Simulation summary

DFT (r2SCAN) run on Cu5Ga (Cmmm, orthorhombic) finished: average volume per atom = 11.9 Å3/atom
DFT (r2SCAN) run on GeLiP (R3m, rhombohedral) finished: electron effective mass = 0.31 m_e
DFT (r2SCAN) run on MoGeO2 (C2/m), -2% biaxial strain in the (010) plane finished: lowest zone-centre optic mode frequency (negative when imaginary) = 75.24 1/cm
TASK run on Cl6Cs2InLi (P-3m1, trigonal) finished: computed E_gap = 5.32 eV
GW (G0W0@r²SCAN) run on SiO2 (I4/m) finished: computed smallest direct gap = 9.690 eV [experiment: SiO2 (P42/mnm): optical gap = 8.75 eV (single crystal, 290 K, optical absorption threshold)]
DFT (PBEsol) run on AlGaTi (P-6m2, hexagonal) finished: E_f = -0.35 eV per atom
DFT (r2SCAN) run on InLa3S6 (R3, rhombohedral) (remark: doubtful) finished: direction-averaged hole mass mh (harmonic mean) = 2.079 m_e
AM05 run on Ti2TaSn (Cmcm) finished: DOS near EF (about ±0.2 eV) = 0.869 states/eV per atom
DFT (PBEsol) run on LuN4Sc3 (P4/mmm, tetragonal) finished: B0 = 203 GPa
DFT (PBEsol) run on BiIn4 (P-3m1, trigonal) finished: E_f = 0.02 eV per atom
DFT (PBEsol) run on BaFeSeO6 (P312), on the lattice of BaFeTeO6 (remark: doubtful) finished: magnetic moment per atom = 0.22 μ_B/atom
DFT (r2SCAN) run on stannite Cu2CdSnSe4 (I-42m), -2.4% biaxial strain in the (100) plane finished: average volume per atom = 24.1 Å3/atom [experiment: unstrained Cu2CdSnSe4 (I-42m): volume = 24.26 Å³/atom (diffraction)]
EAM (force field) run on Al2CuNi (P-6m2, hexagonal) (remark: doubtful: it relaxed to a cell whose proportions differ from the given one's by over 8%) finished: lowest zone-centre optic mode frequency (negative when imaginary) = 65.96 1/cm
DFT (PBEsol) run on K2SSbScTe3 (Pm, monoclinic), ε_[001] = -1.2%, uniaxial finished: static εr = 21.6
SevenNet-0 (machine-learned potential) run on Hf4NO (Cmmm, orthorhombic) finished: average volume per atom = 15.6 Å3/atom
vdW-DF3-opt2 run on BCNi4Sc2Si2 (Amm2, orthorhombic) finished: DOS near EF (about ±0.2 eV) = 0.685 states/eV per atom
r²SCAN+rVV10 run on Ga3Ge3S2Sb3Se (P31m, trigonal), ε_[11-20] = +2%, uniaxial finished: computed smallest direct gap = 0.673 eV
DFT (LDA) run on NbSe (P63/mmc, hexagonal) finished: DOS near EF (about ±0.2 eV) = 0.718 states/eV per atom, average band velocity magnitude at EF = 5.037 10⁵ m/s
DFT (PBEsol) run on ordered TlInBr0.5Cl2.5 (P1, triclinic) finished: direction-averaged hole mass mh (harmonic mean) = 0.919 m_e, shear modulus (VRH average) = 4.44 GPa, isotropic Young's modulus in the Voigt–Reuss–Hill (VRH) scheme = 12.28 GPa, maximum phonon frequency at Γ (simulation cell) = 238.6 1/cm, mixing energy relative to TlInCl3 and TlInBr3 in the R3 structure = -0.956 meV per atom, VRH Poisson's ratio = 0.385
MS1 run on Ag2BaP2 (I4/mmm, tetragonal) finished: DOS near EF (about ±0.2 eV) = 0.218 states/eV per atom
DFT (PBEsol) run on AlHfNi6 (P-6m2, hexagonal) finished: lowest zone-centre optic mode frequency (negative when imaginary) = 101.6 1/cm
DFT (LDA) run on AgCd2InS4 (I-42m, tetragonal) finished: lowest zone-centre optic mode frequency (negative when imaginary) = 42.57 1/cm
PBEsol+D3(BJ) run on CuO2Rb (Cmcm, orthorhombic) finished: average volume per atom = 18.3 Å3/atom [experiment: volume = 19.50 Å³/atom (diffraction)]
TM run on CoCu (Pm-3m, cubic) finished: magnetic moment per atom = 0.77 μ_B/atom